hexagonal BSn3Zr5(11-20) surface (space group #193) by DFT-r2SCAN => E_vac − E_F 4.30 eV
cubic Cu2HfIn(211) surface (space group #225) by DFT-r2SCAN => surface energy γ 1.67 J m-2
tetragonal Ni4PdPt3 (space group #99) by DFT-r2SCAN => bulk modulus B 223 GPa
orthorhombic Fe2Ge7Y3 (space group #65) by DFT-r2SCAN => net spin moment 0.00 μB/atom
orthorhombic ammonia borane (space group #36) by r²SCAN+rVV10 => atomic volume 7.4 Å3/atom; vs experiment: NH3BH3 (Pmn21): volume = 8.22 Å³/atom (200 K, diffraction)
triclinic Al3N5Sr3 (space group #2) by derived from HSE06, and from the study of self-trapping (r²SCAN, with the carrier's self-interaction removed), with any spin-orbit correction => calculated band gap (including any spin-orbit correction) minus the self-trapped hole level depth 2.66 eV
Ca2Al3Si (space group R-3m), (0001) surface by DFT-r2SCAN (remark: on (0001), N next to Ca, H to Ca and Si) => NH3 dissociation barrier relative to the adsorbed molecule at the r2SCAN level 1.01 eV, activation barrier E_a for dissociative adsorption of NH3(g) calculated with the r2SCAN functional 0.15 eV, r2SCAN transition-state energy for NH3 dissociation 0.146 eV
hexagonal CuSb(10-10) surface (space group #194), sites: 1 by RPA, on RPBE's structures => H adsorption energy (RPA) 0.63 eV
orthorhombic HfO4Sn (space group #65), start: r²SCAN by G0W0 from r²SCAN => smallest direct energy gap from single-shot GW with r²SCAN orbitals and eigenvalues 4.65 eV, E_g,dir − E_g (G0W0 on r2SCAN) 0.00 eV
Sc5SbTe5 (space group C2/m) by DFT-r2SCAN => bulk modulus B 56 GPa
orthorhombic Ho3O7Ta (space group #20) by DFT-HSE06 (remark: 4f moments left out) => net spin moment 0.00 μB/atom
monoclinic SSeSi (space group #14), scandium interstitial (Sc_i) by r²SCAN+rVV10, against HSE06's band edges => E_C − E_D 1.43 eV, acceptor CTL w.r.t. VBM 2.26 eV, depth ΔE of the deepest defect level from the closer of E_c and E_v 1.43 eV